compound & symmetry & case & theory & remark & result & experiment \\
\hline
LiCu5Al6Te12 & C2 & light: 520, lifetime: 1, gap: HSE06, bands: semilocal, shift: 0.12 & a photovoltaic cell's simulation (drift-diffusion from r2SCAN and HSE06, with an input set by hand) & with an input set by hand & laser power converter efficiency at a wavelength of 520 nm 53.0 %; Voc (520 nm laser) 1.80 V; short-circuit responsivity under a 520 nm laser 363 mA/W; PV cell fill factor under monochromatic laser light at 520 nm 81 % & - \\
Sb3Te5 & Cm & - & r2SCAN+rVV10 & - & V/N 32.8 Å^3/atom & - \\
GaNbTe3 & Cmc21 & - & r2SCAN+rVV10 & - & E_form -0.47 eV/atom & - \\
V3(PO4)2 & C2/m & - & r2SCAN+U & - & V/N 10.3 Å^3/atom & - \\
Pb2TiO6 & P42/mnm & - & r2SCAN+U+rVV10 & - & modulus of elasticity in shear 71 GPa; elastic modulus (E) 187 GPa & - \\
Bi3FeO6 & Cmc21 & - & r2SCAN+U & - & E_form -1.39 eV/atom & - \\
CaMgO2 & P4/mmm & - & r2SCAN & - & E_form -2.73 eV/atom & - \\
AlMo3O6 & R-3 & - & r2SCAN+U & - & calculated density 6.18 g/cm³; ΔE vs. competing phases 29 meV per atom & - \\
ZnSnSb2 & P-42c & - & r2SCAN+rVV10 & - & modulus of elasticity in shear 27 GPa; elastic modulus (E) 68 GPa & - \\
CaLuAgTe3 & Pnma & - & r2SCAN+rVV10 & - & magnetization M 0.00 μB/atom & - \\
Bi2NiO5 & P21/c & - & r2SCAN+U+rVV10 & - & calculated density 8.31 g/cm³; ΔE vs. competing phases 43 meV per atom & - \\
LiV2O4 & Fd-3m & - & PBEsol & - & V/N 9.6 Å^3/atom & volume 10.00 Å³/atom (295 K, diffraction) \\